Computed values

| crystal | symmetry | system | method | result | experiment |
|---|---|---|---|---|---|
| Ti2Nb7MoTe12S4 | P-6m2 | (10-13) surface | DFT-r2SCAN | E_surf 0.64 J/m^2 | - |
| Cu2MnHfS4 | Pna21 | - | r2SCAN+rVV10 | density 5.71 g/cm³; signed distance to the hull of all other phases (positive above) 9 meV atom⁻¹; energy of cohesion 4.87 eV per atom | - |
| GeO2 (germanium dioxide) | P21/c | - | DFT-HSE06 | enthalpy of formation -1.67 eV per atom | GeO2 (phase not stated): formation enthalpy = -580 kJ/mol (298 K) |
| AgO (silver(II) oxide) | P21/c | - | DFT-r2SCAN | shear modulus G 20 GPa; E-modulus 55 GPa | - |
| InMoO4(O2) | P21/m | - | r2SCAN+rVV10 | enthalpy of formation -1.51 eV per atom | - |
| YIn2N3 | Cmc21 | - | DFT-r2SCAN | enthalpy of formation -0.63 eV per atom | - |
| Sn3Se7 | P1 | - | r2SCAN+rVV10 | average volume per atom 26.5 Å³ per atom | - |
| Mn3SbAs | P3m1 | (01-12) surface | r2SCAN+rVV10 | E_surf 0.89 J/m^2 | - |
| CaCoN | P42/mmc | (101) surface | DFT-r2SCAN | E_surf 1.37 J/m^2 | - |
| Mn2Sc2Se5 | C2/c | - | r2SCAN+rVV10 | calculated lowest direct bandgap 1.23 eV | - |
| GaSiSb | R-3m | - | r2SCAN+rVV10 | average volume per atom 25.5 Å³ per atom | - |
| Sm2O3 (samarium oxide) | C2/m | - | r2SCANh | average volume per atom 14.9 Å³ per atom | volume = 14.97 Å³/atom (diffraction) |